NH4Sn(HPO4)F (Pnma): theory against experiment

Volume. Experiment gives 10.47 Å³/atom (diffraction). Calculations give 9.97 Å³/atom with r2SCAN+rVV10.